revPBE gives a nanosheet of ordered Hf0.5Zr0.5SnSe4 a density of electronic states g(E) within roughly 0.2 eV on either side of the Fermi level of 0.183 states/eV per atom.

LAK gives Cd2AsI (space group P-6m2) a density of electronic states g(E) within roughly 0.2 eV on either side of the Fermi level of 0.167 states/eV per atom and an average vF of 4.426 10⁵ m/s.

DFT-PBE predicts that Ag3Na3K2Se4 (space group Cm) (biaxially strained by +1% in the (001) plane) has a volume of 29 A^3/atom.

PBE+D3(BJ) gives AlB5P6 (space group Amm2) a density of electronic states g(E) within roughly 0.4 eV on either side of the Fermi level of 0.062 states/eV per atom.

In experiments on ZnO (F-43m), the band gap is 3.27 eV (zinc blende). revPBE predicts that B3 ZnO has a calculated energy band gap of 0.9 eV.

GFN1-xTB (tight binding) predicts that CSi2 (space group P3m1) has a volume of 14 A^3/atom.

PET-MAD-S 1.6 (machine-learned potential) gives MgZn3S4 (space group P3m1) (-2.4% uniaxial strain along [0001]) a volume of 20 A^3/atom.

DFT-PBE predicts that ordered Ba0.5Sr0.5TiO3 (space group P4/mmm) (biaxially strained by +1.5% in the (100) plane) (remark: doubtful) has a reciprocal of the direction-averaged inverse hole effective mass of 1.136 m_0.

In the lab, InP (F-43m) shows a shear modulus of 34.3 GPa (isotropic average of measured elastic constants) and a Young's modulus of 89 GPa. GFN1-xTB (tight binding) gives wurtzite InP (space group P63mc) a Voigt–Reuss–Hill shear modulus of 25.38 GPa, a Hill-averaged Young's modulus of 67.67 GPa, a C11 of 103.0 GPa, a C12 of 52.46 GPa, a C13 of 43.18 GPa and a C33 of 126.6 GPa.

DFT-PBEsol gives a nanosheet of CrOCl (strained +2.4% along both in-plane axes) a largest local magnetic moment (spin contribution) of 2.439 μB, a strain energy of 12.63 meV per atom and an average in-plane stress σ2D (+ tensile, − compressive) of 4.003 N/m.

rev-vdW-DF2 predicts that NbMo3Se8 (space group Imm2) (remark: doubtful) has a density of electronic states g(E) within roughly 0.4 eV on either side of the Fermi level of 0.288 states/eV per atom.

DFT-PBEsol predicts that LaSmSb2Te2 (space group P4mm) (biaxially strained by +0.75% in the (100) plane) has a density of electronic states g(E) within roughly 0.2 eV on either side of the Fermi level of 1.494 states/eV per atom, a near-EF spin polarization of 84.24 %, a largest local magnetic moment (spin contribution) of 5.322 μB, a strain energy of 0.899 meV per atom and an average in-plane stress (tensile positive) of 0.657 GPa.

DFT-PBEsol predicts that SnMgN2 (space group R3m) has a Voigt–Reuss–Hill shear modulus of 55.68 GPa, a Hill-averaged Young's modulus of 145.0 GPa, a C11 of 228.5 GPa, a C12 of 86.69 GPa, a C13 of 60.33 GPa and a C33 of 230.7 GPa.

DFT-PBEsol gives LaCsTe2 (space group R-3m) a calculated density of 5.243 g cm⁻³, an average nearest-neighbor distance ⟨dNN⟩ of 3.358 Å, a unit-cell parameter a of 4.689 Å, a lattice constant c of 26.30 Å and an average of the 6 shortest interatomic distances from the Cs site of 3.787 Å.

DFT-PBE predicts that Co3IrGeSi3 (space group Pm) has a density of electronic states g(E) within roughly 0.2 eV on either side of the Fermi level of 0.432 states/eV per atom, a near-EF spin polarization of -22.54 % and a largest local magnetic moment (spin contribution) of 0.324 μB.

PET-MAD-S 1.6 (machine-learned potential) gives InAlAsSb (space group Pm) (+1.5% uniaxial strain along [100]) a volume of 29 A^3/atom.

rVV10 gives Mo3CrO12 (space group Pm) an average of the 5 shortest interatomic distances from the Cr site of 1.849 Å.

DFT-PBEsol predicts that HfTi3Si4 (space group Pm) (-2.4% uniaxial strain along [001]) has a distance from Si to its farthest first-shell neighbor of 2.799 Å and a mean strain normal to the load axis of 0.681 %.

r2SCAN+rVV10 gives B5Al3N8 (space group P3m1) a conduction-band effective mass of 0.55 m_0.

HSE06@PBE predicts that ordered In0.25Ga0.75P0.75As0.25 (space group Cm) (biaxially strained by -1% in the (001) plane) has a calculated lowest direct bandgap of 1.795 eV.

vdW-DF-cx gives NaLiTaNbO6 (space group R3) (+1.5% biaxial strain in the (0001) plane, other dimensions held) a conduction-band effective mass of 1.02 m_0.

PET-OMAD-S+D3(BJ) (machine-learned potential) gives Hg2Cd5SeTe6 (space group Imm2) a ΔEf of -0.2 eV per atom.

PET-OMAD-S (machine-learned potential) predicts that orthorhombic tridymite (SiO2) (space group C2221) (-4.5% uniaxial strain along [010]) has a strain energy of 5.428 meV per atom and a σ (uniaxial, tension positive) of -2.478 GPa.

DFT-PBEsol gives Co5PtFeMn (space group Pmmm) a net spin moment of 1.7 μB per atom.

AM05 gives W2MoN3 (space group P3m1) (+1% biaxial strain in the (0001) plane) (remark: doubtful) a strain energy of 3.112 meV per atom.

DFT-PBEsol gives ordered W0.75Mo0.25O2 (space group P-6m2) a reciprocal of the direction-averaged inverse hole effective mass of 0.473 m_0.

HSE06@PBE predicts that ZrPbO3 (space group Amm2) (biaxially strained by +1.6% in the (010) plane) has a calculated energy band gap of 3.7 eV.

PET-OMat-S (machine-learned potential) predicts that Pd4Pt2Ge2Si (space group Pm) has a volume of 15 A^3/atom.

DFT-r2SCAN predicts that Cd2InSbO2 (space group I4/mmm) has a density of electronic states g(E) within roughly 0.2 eV on either side of the Fermi level of 0.121 states/eV per atom.

WC gives Bi4K2S7 (space group C2/c) a calculated lowest direct bandgap of 1.484 eV.

DFT (LDA) gives ordered Ge0.75Si0.25O2 (space group P2) a calculated lowest direct bandgap of 1.894 eV.

DFT-PBEsol predicts that CoRuSi4 (space group R-3m) has a ΔEf of -0.4 eV per atom.